Calculated properties

1. Ag6In2SnSb [P-6m2]: SevenNet-0 (machine-learned potential) bulk modulus 65 GPa
2. orthorhombic AuAsS [Pca21], (001) biaxial strain, ε_∥ = +3%, ε_⊥ = 0: r2SCAN+D3(BJ) mean in-plane stress, positive in tension 3.237 GPa
3. orthorhombic ordered In0.5Sc0.5N [Pmc21]: TPSS electron effective mass 0.33 electron masses
4. BaSiO3 [P212121], -2.4% biaxial strain in the (100) plane: M05 calculated band gap 7.8 eV
5. C14H4Te12 [P-1]: HSEsol calculated band gap 0.8 eV
6. monoclinic C3H8ClNO4 [P21/c]: DFT (LDA) electron effective mass 1.38 electron masses
7. tetragonal BaScTe2F [P4/mmm]: DFT-r2SCAN formation energy -2.4 eV per atom
8. orthorhombic TaNiB [Cmcm], under an applied pressure of 2 GPa: DFT-PBEsol density of states within about 0.2 eV of the Fermi level 0.345 states/eV per atom
9. Mg2NiLi [Fm-3m]: DFT-PBEsol bulk modulus 57 GPa
10. C2N2S [Cmce]: mTASK hole mass (harmonic mean over directions) 2.243 m_e
11. trigonal LiGeBiTe3 [P3m1]: DFT-PBEsol elastic Debye temperature 201.0 K
12. monoclinic Mn3FeGe2F12 [C2], same cell size and shape as Mn3FeSn2F12: DFT-r2SCAN magnetic moment 1.1 μB per atom
13. monoclinic Ba2Mg6SnSi2 [Cm]: BLYP density of states within about 0.4 eV of the Fermi level 0.372 states/eV per atom
14. orthorhombic K2Li2TiSe4 [C222]: DFT (LDA) (remark: doubtful: it includes the strain energy of another functional's geometry) formation energy -1.2 eV per atom
15. orthorhombic MnNi [Cmmm]: DFT-r2SCAN density of states within about 0.2 eV of the Fermi level 0.803 states/eV per atom, spin polarisation near the Fermi level -5.32 %, largest spin moment on one atom 3.369 μB
16. monoclinic CuGe2P3 [Cc]: DFT-r2SCAN formation energy -0.1 eV per atom
17. monoclinic LiVPO5 [C2/m]: PET-OMat-S+D3(BJ) (machine-learned potential) energy relative to the Pnma structure 132.0 meV/atom
18. CaNiSn [P4/nmm]: TPSS density of states within about 0.2 eV of the Fermi level 0.716 states/eV per atom
19. IrSnTe4 [P2/m], P2/m order with 67% unlike pairs: DFT-HSE06 calculated band gap 0.0 eV
20. Ca3SO6 [R-3]: DFT-PBEsol (remark: doubtful) hole mass (harmonic mean over directions) 2.322 m_e
21. monoclinic CrMnSe4 [C2/m]: PBEsol+SOC magnetic moment 0.9 μB per atom
22. hexagonal CsMnBr3 [P63/mmc], (0001) biaxial strain, ε = -1%: DFT-PBEsol (remark: not the ground state) volume 31 Å³ per atom; vs experiment: unstrained CsMnBr3 (P63/mmc): volume 32.76 Å³/atom (diffraction)
23. triclinic ordered Mg5N2Se0.5S1.5 [P1]: DFT-HSE06 volume 15 Å³ per atom
24. orthorhombic Y4SnPTe2 [Imma], C2/m ordering, 62% unlike pairs: MACE-MPA-0 (machine-learned potential) shear modulus (Hill average) 36.88 GPa, Young's modulus (Hill average) 91.92 GPa, highest zone-centre vibration of the computed cell 190.3 cm⁻¹, energy relative to the P2/m order with 46% unlike pairs 71.90 meV/atom, Poisson's ratio (Hill average) 0.246, longitudinal speed of sound in a polycrystal 4.423 km/s